Calculated properties

1. Zn$_{2}$AlIn$_{3}$O$_{8}$ (R$\bar{3}$m): SevenNet-0 (machine-learned potential) formation energy -1.77 eV per atom
2. Al$_{5}$As$_{4}$Sb (I$\bar{4}$), ε_[001] = +1.6%, uniaxial: r²SCAN computed band gap 1.62 eV
3. W$_{5}$Mo (P$\bar{3}$m1), at the lattice parameters of Ta$_{5}$Mo: r²SCAN resistivity from phonons at 300 K (in the basal plane) 8.650 μΩ cm, resistivity from phonons at 300 K (along c) 8.701 μΩ cm, electron-phonon coupling constant λ 0.333, electrons' mean free path at 300 K 12.61 nm
4. D03 Mn$_{3}$Si, -3.6% [001] uniaxial strain, lateral dimensions fixed: WC net magnetic moment 0.33 μB per atom
5. anticotunnite Li$_{2}$O, ε_[010] = -0.5%, uniaxial: HSE06+BSE binding energy of the lowest direct exciton 0.958 eV, energy of the lowest bright exciton 6.601 eV, refractive index at 589 nm with excitons 1.808 [experimental value: unstrained Li2O (Fm-3m): refractive index = 1.644 (at 589 nm, handbook value)]
6. half-Heusler LiCdAs: PET-OMAD-S (machine-learned potential) volume 20.2 Å³ per atom
7. Sc$_{2}$InAlN$_{4}$ (R3m): WC hole mass (harmonic mean over directions) 0.548 m_e
8. RbPbH$_{2}$ (C2): r²SCAN hole mass (harmonic mean over directions) 1.276 m_e
9. Sr2CdSb2 (Cmc21), -0.5% uniaxial strain along [001]: HSE06 longest distance from Sb to its first shell of neighbours 3.444 Å, mean transverse strain 0.120 %
10. BaMgB2O5 (C2): r²SCAN mean electron effective mass 0.52 electron masses
11. CaLa$_{2}$SnC (P4/mmm): HSE12s computed band gap 0.00 eV
12. Sn2O3 (R-3), +2.4% biaxial strain in the (0001) plane: LDA (remark: doubtful: it relaxed to a cell whose proportions differ from the given one's by over 8%) volume 16.2 Å³ per atom
13. BaAsO$_{3}$ (Fm$\bar{3}$m): LDA formation energy -2.31 eV per atom
14. Sn2Ge5C (Cmm2), -0.8% biaxial strain in the (100) plane: HSE06 density of states within about 0.2 eV of the Fermi level 0.066 states/eV per atom, energy relative to the unstrained cell 1.494 meV/atom, mean in-plane stress, positive in tension -1.361 GPa
15. CrNi$_{3}$Zn$_{2}$ (P4/mmm): PBEsol density of states within about 0.2 eV of the Fermi level 0.678 states/eV per atom, shear modulus (Hill average) 91.01 GPa, Young's modulus (Hill average) 236.6 GPa, elastic constant C11 347.0 GPa, elastic constant C12 83.19 GPa, elastic constant C13 163.4 GPa
16. SrScPt2Zn (I-4m2): HISS computed band gap 0.00 eV
17. CsSnTe$_{2}$S (P1): rev-vdW-DF2 (remark: doubtful: it includes the strain energy of another functional's geometry) energy of mixing from CsSnS3 and CsSnTe3 in the P-1 structure 7.948 meV/atom
18. Al$_{4}$SiC$_{4}$ (P6$_{3}$mc), ε_[11$\bar{2}$0] = +1.5%, uniaxial: r²SCAN lowest optical phonon at the zone centre (negative if imaginary) 84.70 cm⁻¹, mean electronic relative permittivity 7.169, long-wavelength refractive index (mean over directions) 2.678
19. SrO$_{2}$ (Immm): HISS lowest optical phonon at the zone centre (negative if imaginary) 198.9 cm⁻¹
20. ZrRhAu2 (P4/mmm): PBEsol+SOC density of states within about 0.2 eV of the Fermi level 1.080 states/eV per atom, mean Fermi velocity 2.208 10⁵ m/s
21. Ta$_{10}$VMo (I4/mmm): PBEsol+DMFT largest lasting moment of a d shell in the paramagnet 0.650 μB, largest instantaneous moment of a d shell 1.958 μB, mass enhancement of the quasiparticles 1.112
22. In3Ir2Ag (P4/mmm): HSE06 volume 17.9 Å³ per atom
23. Co$_{2}$Ga$_{2}$Ge (P$\bar{3}$m1): r²SCAN formation energy -0.16 eV per atom
24. Ag$_{2}$CuAuSb$_{2}$ (P$\bar{4}$m2): HSE06 volume 20.2 Å³ per atom